Within DFT-LDA, rhombohedral Sb2SeTe2 in R3m is found to have a bulk modulus of 47 GPa. As measured, Sb2SeTe2 (R-3m) has a bulk modulus of 44 GPa (powder, high-pressure X-ray diffraction).
Within PET-OMat-S (machine-learned potential), rhombohedral ScBiTi2O6 in R3 is found to have a bulk modulus of 151 GPa.
tetragonal gallium orthoniobate in I-4m2 was studied in DFT (PBEsol), where its bulk modulus equals 180 GPa.
Within DFT (PBEsol), cubic platinum monosilicide in Pm-3m is found to have a bulk modulus of 206 GPa.
Within PET-OMat-S (machine-learned potential), monoclinic MoMnN in P2/c is found to have a bulk modulus of 160 GPa.
Within PET-OMat-S (machine-learned potential), rhombohedral Fe2BiAsO6 in R3 is found to have a bulk modulus of 57 GPa.
face-centered cubic ruthenium metal was studied in DFT (PBE), where its bulk modulus equals 306 GPa. Measurements on Ru (P63/mmc) find a bulk modulus of 321 GPa.
Within MACE-MPA-0 (machine-learned potential), zinc-blende copper(II) oxide is found to have a bulk modulus of 136 GPa.
Within SevenNet-0 (machine-learned potential), hexagonal Ga3V3N8 in P-6 is found to have a bulk modulus of 117 GPa.
trigonal B3N2Sb in P31m was studied in rev-vdW-DF2, where its bulk modulus equals 39 GPa.
HfZrSe4 in I-4m2 was studied in r2SCAN meta-GGA, where its bulk modulus equals 47 GPa.
hexagonal CaMg4Ta in P-6m2 was studied in MACE-MPA-0 (machine-learned potential), where its bulk modulus equals 37 GPa.